Computed values

compound & symmetry & system & experiment & theory & remark & result \\
\hline
In₃Al₃SbP₃As₂ & Cm & - & - & DFT-PBE & - & harmonic average of the effective mass of holes over crystal directions 0.181 m₀; mixing energy relative to In₃Al₃P₄As₂ and In₃Al₃Sb₄As₂ in the Cm structure 13.18 meV atom⁻¹ \\
CuAlSSe & Cc & - & - & PET-OMAD-S+D3(BJ) (machine-learned potential) & - & V/N 19.0 Å³ per atom \\
ordered InTe₀.₂₅Se₀.₂₅S₀.₅ & Pm & 2D form, 1-layer slab & - & rev-vdW-DF2 & doubtful & IP 5.99 eV \\
ordered YGa₀.₇₅Al₀.₂₅N₂ & Pm & - & - & DFT-HSE06 & - & computed energy gap 2.11 eV \\
K₂PdO₂ & Immm & (0 1 0) surface plane, d_slab = 7.9 Å & - & DFT (LDA) & - & electron affinity (EA) 2.59 eV \\
tetradymite-type Sb2SeTe2 & R-3m & sheet, 3 layers & bulk Sb2SeTe2 (R-3m): band gap = 0.34 eV (296 K, optical transmission) & HSEsol & - & computed energy gap 0.41 eV \\
fcc platinum & - & - & a = 3.924 Å (fcc) & DFT-r2SCAN & - & a-axis lattice constant 3.940 Å \\
SnSiGe2O8 & Immm & - & - & rigid-ion Morse (force field) & - & bulk modulus B0 259 GPa \\
scheelite-type silver(I) perrhenate & - & (0 0 1) surface plane, d_slab = 11.3 Å & - & DFT-PBEsol & - & IP 7.06 eV \\
2H-MoS2 & P63/mmc & Cl substituting for S, under +1.5% of biaxial strain in the (0001) plane, 1 in 16 & - & PET-OMat-S (machine-learned potential) & doubtful: it includes the strain energy of another functional's geometry & substitution energy 0.41 eV \\
Sb4S3Se3 & P2/m & sheet, 2 layers & - & PBE+D3(BJ) & - & cleaving energy 0.32 J/m^2 \\
Cs3KF4 & Pm-3m & - & - & DFT-r2SCAN & - & volumetric mass density 4.171 g/cc; nearest-neighbor distance averaged over all atoms 2.946 Å; a-axis lattice constant 5.892 Å; mean Cs–neighbor distance (6 nearest neighbors) 2.946 Å; mean K–neighbor distance (6 nearest neighbors) 2.946 Å \\
ordered Sn₀.₅Ge₀.₅S & - & Al_Sn defect in a sheet, 12.5% Al-doped & - & DFT (LDA) & - & computed largest energy gap near the Fermi level 0.501 eV; computed energy gap between occupied and unoccupied states 0.000 eV \\
zinc-blende gallium(III) nitride & F-43m & (1 1 0) surface plane, d_slab = 8.0 Å & GaN (P63mc): ionisation energy = 7.5 eV (p-type; sum of electron affinity and band gap) & HSE06@PBE & doubtful: the step to a band edge, which was taken from another method's bands, may not hold here & IP 6.61 eV \\
paraelectric antimony sulfide iodide & Pnma & Sn_Sb defect, 1 of 8 replaced & - & rev-vdW-DF2 & doubtful: the moment doesn't fit the electron count, so bands are partly filled on this k-mesh & total spin magnetic moment of the cell 0.664 μB; largest on-site spin moment 0.125 μB \\
α-quartz silicon dioxide & - & - & volume = 12.56 Å³/atom (diffraction) & PET-MAD-S 1.6 (machine-learned potential) & - & V/N 12.6 Å³ per atom \\
Ta₃WN₄ & Imm2 & - & - & DFT-r2SCAN & - & V/N 10.7 Å³ per atom \\
tetragonal rutile stannic oxide & - & (1 0 0) surface plane, d_slab = 9.5 Å & SnO2 (P42/mnm): ionisation energy = 7.9 eV (valence band maximum relative to vacuum) & DFT-PBEsol & - & IP 8.10 eV \\
SnGe₃HfSiN₈ & Pm & - & - & DFT-PBE & - & electron effective mass 0.27 m₀ \\
L10 MnGa & P4/mmm & Mo substituting for Mn, under +1.5% of biaxial strain in the (001) plane, 12.5% Mo & - & DFT-PBEsol & - & a-axis lattice constant 2.727 Å; lattice constant c 3.607 Å; average distance from the dopant site to its 12 nearest neighbors 2.695 Å; lattice volume change on a per-atom basis 2.765 % \\
PtMn & P4/mmm & Co_Mn defect, 1 of 16 replaced & - & DFT-PBEsol & - & electronic DOS in a window of about ±0.4 eV centered on the Fermi energy 0.661 states/eV per atom; near-EF spin polarization 13.35 %; total spin magnetic moment of the cell 1.686 μB; largest on-site spin moment 3.441 μB \\
GeSiN₂O & P2₁ & (1 0 0) surface plane, d_slab = 19.2 Å & - & DFT-PBE & - & electron affinity (EA) 3.85 eV \\
CrTiHfN₃ & Imm2 & - & - & MACE-MPA-0 (machine-learned potential) & - & lowest zone-center optical phonon frequency (negative if imaginary) 121.8 cm-1 \\
InGaAl3As5 & Imm2 & (100) surface, 4.1 Å film & - & DFT-PBEsol & - & surface energy σ 0.60 J/m^2 \\